First-principles data

Ru2SrAs2 (I4/mmm) by DFT (r2SCAN) → volume 20 Å³/atom
CoFeBaAs2 (I-4m2) by DFT (r2SCAN) → volume 21 Å³/atom
Tl2TeBr6 (Fm-3m) by r2SCAN+rVV10 → volume 32 Å³/atom; vs measured: Tl2TeBr6 (P4/mnc): volume = 33.10 Å³/atom (diffraction)
SnNiV (P6_3/mmc) by DFT (r2SCAN) → volume 15 Å³/atom
Hg3Te2O4F4 (P-1) by hybrid DFT (HSE06) → volume 21 Å³/atom
bismuth sulfide iodide (Pnma) by r2SCAN+rVV10 → volume 34 Å³/atom; vs measured: volume = 29.62 Å³/atom (diffraction)
RbNaBF5 (P3m1) by DFT (PBEsol) → volume 14 Å³/atom
GaCuSi2As4 (I-4) by DFT (r2SCAN) → volume 21 Å³/atom
Al3Ga2Mo (P6_322) by DFT (r2SCAN) → volume 15 Å³/atom
GaBr3Cl6 (R-3) by rev-vdW-DF2 → volume 28 Å³/atom
2H-TaNaS2 by DFT (r2SCAN) → volume 18 Å³/atom
LaCaLiN2 (P3m1) by r2SCAN+rVV10 → volume 16 Å³/atom